At the LDA (VWN) level, hexagonal ordered Ta0.5Nb0.5N (P-6m2) shows a density of electronic states g(E) within roughly 0.2 eV on either side of the Fermi level of 0.084 states/eV per atom.

According to WC, tetragonal Ge2Si (I41/amd) has a computed direct band gap of 0.468 eV.

According to DFT (PBEsol), zinc blende InP (-1.5% (001) biaxial strain) has a longitudinal wave speed cL in a polycrystal of 4.845 km s⁻¹, a polycrystalline shear wave velocity of 2.569 km s⁻¹ and a Debye temperature from elastic constants of 292.1 K. In experiments on unstrained InP (zincblende, F-43m), the longitudinal speed of sound is 5.13 km/s (300 K), the transverse speed of sound is 3.103 km/s (300 K, one of two shear modes) and the Debye temperature is 321 K (300 K).

At the DFT (LDA) level, rock-salt SrO (Fm-3m) (at 12 GPa) shows a cell volume per atom of 14.8 Å^3/atom. In experiments on SrO (Fm-3m) at ambient pressure, the volume is 17.18 Å³/atom (diffraction).

At the DFT (PBEsol) level, Hf2TiNbN4 (I-4m2) (remark: without LO-TO splitting) shows a top zone-centre optical mode of 577 cm⁻¹.

According to PBE0@PBE, tetragonal ordered Mg0.5Zn0.5O (P-4m2) (+2% (100) biaxial strain) has a computed energy gap of 4.29 eV. Experimentally, Mg0.5Zn0.5O (alloy) has a band gap of 4.5 eV (film, metastable solid solution).

According to MACE-MPA-0 (machine-learned potential), YInN2 (P3m1) has a ΔHf of -0.75 eV atom⁻¹.

According to DFT (PBEsol), WMoGeSi (Pmm2) has a νH of 0.284, a longitudinal wave speed cL in a polycrystal of 5.835 km s⁻¹, a polycrystalline shear wave velocity of 3.204 km s⁻¹ and a Debye temperature from elastic constants of 430.3 K.